We ran TASK on an atomically thin sheet of Br2Sr2Te [R-3m] (2 layers) and found that its ionization energy is 6.18 eV.

We ran DFT-PBEsol on the (110) surface plane of HgLiTe2Tl [C2/m] (8.6 Å film) and found that its ionization energy is 4.97 eV.

We ran DFT (LDA) on the (11-20) surface plane of F6Mg2Sr [P-31m] (7.9 Å film) and found that its ionization energy is 8.40 eV.

We ran hybrid DFT (HSE06) on the (010) surface plane of BeCuGaSe3 [Cm] (5.7 Å film) and found that its ionization energy is 5.96 eV.

When the (010) surface plane of CaP4Sr2 [Fdd2] (8.6 Å film) is calculated with TASK, the ionization energy is 3.00 eV.

We ran r²SCAN+rVV10 on the (100) surface of CaGeO3 perovskite [Pnma] (8.0 Å film) and found that its ionization energy is 6.58 eV.

Measurements on CsPbBr3 (perovskite, Pnma) find an ionisation energy of 5.5 eV (film, ultraviolet photoelectron spectroscopy). We ran DFT (r2SCAN) on the (100) surface of CsPbBr3 [Cmcm] (4.5 Å film) and found that its ionization energy is 6.15 eV.

When a sheet of MgAl2Se4 [R-3m] (1 layer) is calculated with rVV10, the ionization energy is 5.08 eV.

When the (001) surface plane of rock-salt HNa (7.2 Å film) is calculated with r²SCAN+D3(BJ), the ionization energy is 4.38 eV.

When a (111) slab of Mg8SiSn3 (about 12 Å thick, with Zn for the outermost Mg) is calculated with HISS+SOC, the ionization energy is 4.56 eV.

When a Pb-on-Sc substitution (PbSc) in a sheet of Sc2Se3 (1 in 14) is calculated with DFT (r2SCAN) (remark: doubtful), the ionization energy is 6.52 eV.

When the (11-20) surface of LiSnBr3 [R3c] (10.8 Å film) is calculated with DFT-PBEsol, the ionization energy is 6.32 eV.